Calculated properties

Q: What does DFT-HSE06 give for α-TiNBr in Pmmn, no. 59 ([001] axis strained uniaxially by -4.5%)?
A: The calculated direct band gap is 1.550 eV.

Q: What does DFT-PBEsol give for trigonal Sn₂ZrBa₃O₉ in P-3m1, no. 164?
A: The hole effective mass (harmonic mean over directions) is 1.090 m₀.

Task: estimate the MACE-MPA-0 (machine-learned potential) result for hcp Pt in P63/mmc (+4.5% biaxial strain in the (0001) plane) (remark: without LO-TO splitting).
Answer: highest-frequency Γ mode without LO–TO splitting 152 cm^-1

When PdFe (P4/mmm) is measured, the ordered moment is 3.01 μB (for Fe, extrapolated from room temperature to 0 K, by neutron diffraction).
Q: What does DFT-PBEsol give for L10 PdFe?
A: The electronic density of states near the Fermi level (within about 0.2 eV) is 0.696 states/eV per atom, the ⟨vF⟩ is 4.669 10⁵ m/s, the DOS spin polarization near EF is -60.13 % and the largest on-site spin moment is 3.035 Bohr magnetons.

Task: estimate the DFT-PBE result for Cd5S3SeTe in Imm2 (at 8 GPa).
Answer: average volume per atom 25 A^3/atom

In experiments on unstrained AgRbO (I4/mmm), the volume is 23.74 Å³/atom (diffraction).
Task: estimate the DFT-r2SCAN result for tetragonal AgRbO in I4/mmm, no. 139 (biaxial ε∥ = -1%, (100) plane).
Answer: average volume per atom 24 A^3/atom

Task: estimate the DFT-PBE result for tetragonal AsSi₂TaO₈ in I-4m2, no. 119.
Answer: average volume per atom 11 A^3/atom

Task: estimate the PBE+D3(BJ) result for hexagonal WZrS₄ in P-6m2, no. 187.
Answer: average volume per atom 19 A^3/atom

When unstrained SiC (3-layer polytype, F-43m) is measured, the highest zone-centre phonon is 795 cm⁻¹ (Raman).
Task: estimate the DFT-PBEsol result for 4H-SiC ((0001) in-plane biaxial strain of -3.6%, no out-of-plane cell relaxation) (remark: without LO-TO splitting).
Answer: highest-frequency Γ mode without LO–TO splitting 962 cm^-1

When unstrained Cu2O (Pn-3m) is measured, the volume is 12.97 Å³/atom (diffraction).
Q: What does DFT-PBEsol give for cuprite Cu₂O (biaxial ε∥ = -1.2%, (110) plane)?
A: The average volume per atom is 13 A^3/atom.

Task: estimate the DFT-PBEsol result for tetragonal Sn₂InAu in P4mm, no. 99 (remark: without LO-TO splitting).
Answer: highest-frequency Γ mode without LO–TO splitting 116 cm^-1

Task: estimate the DFT-PBE result for tetragonal ordered Mg₀.₂₅Hg₀.₂₅Zn₀.₅Te in P-4m2, no. 115.
Answer: average volume per atom 32 A^3/atom